We ran HSE on Na6PO5Br in F-43m and found that its calculated smallest direct gap is 3.996 eV. We ran r²SCAN on GaKTe2 in I-42d and found that its density is 4.149 g/cm³, its mean distance to the nearest neighbour is 2.849 Å, its lattice constant a is 7.878 Å, its lattice constant c is 9.388 Å and its mean distance from the K site to its 4 nearest neighbours is 3.505 Å. When Hf3As4 in C2/m is calculated with r²SCAN, the density of states within about 0.2 eV of the Fermi level is 0.169 states/eV per atom. When RuTa in P4/mmm (uniaxially strained by -0.75% along [001]) is calculated with GGA-PBEsol, the reflectance at 589 nm is 52.10 %, the refractive index at 589 nm is 4.194, the extinction coefficient at 589 nm is 2.836, the refractive index at 193 nm is 1.335 and the extinction coefficient at 193 nm is 3.213. When C4F6 in R-3m (pressurized to 3 GPa) is calculated with r2SCANh, the calculated band gap is 7.19 eV. We ran r2SCAN+D3(BJ) on Ag2Zn2AlGaSe6 in P1 and found that its hole mass (harmonic mean over directions) is 0.883 m_e. We ran GGA-PBEsol on BaBi2HfO6 in R3 (+0.75% shear strain between [0001] and [1-100]) and found that its energy relative to the unstrained cell is 0.070 meV/atom and its shear stress is 0.195 GPa. When InAlW2S8 in C2/m (C2/m-ordered, unlike-pair fraction 100%) is calculated with SevenNet-0 (machine-learned potential), the bulk modulus is 61 GPa. We ran SCAN+rVV10 on TiNbCu4Al2 in P4/mmm and found that its calculated band gap is 0.00 eV. When Ga2Te5 in I4/m is calculated with RS-DDH, the calculated band gap is 1.43 eV. Experiment gives Ga2Te5 (I4/m) a smallest direct gap of 1.36 eV (film, optical absorption corrected for scattering). When AuAgCl4 in C2/m (uniaxially strained by +3% along [001]) is calculated with r2SCANh, the calculated band gap is 1.52 eV. We ran LDA on C4H12F4O2Se2Sn2 in P-1 (pressurized to 8 GPa) and found that its calculated smallest direct gap is 3.421 eV. We ran PET-OMat-S (machine-learned potential) on CuPt7 in Fm-3m (+2% (001) biaxial strain) and found that its volume is 15.3 Å³ per atom. Experiment gives unstrained CuPt7 (Fm-3m) a volume of 14.77 Å³/atom (diffraction). When Pd2Te3 in R-3 is calculated with GGA-PBEsol, the formation energy is -0.36 eV per atom. When La4SeS3O4 in Cm (pressurized to 4 GPa) is calculated with PET-MAD-S 1.6 (machine-learned potential), the volume is 18.9 Å³ per atom. When Zn4In6Sr in P-6m2 is calculated with GGA-PBEsol (remark: doubtful), the density of states within about 0.4 eV of the Fermi level is 0.407 states/eV per atom.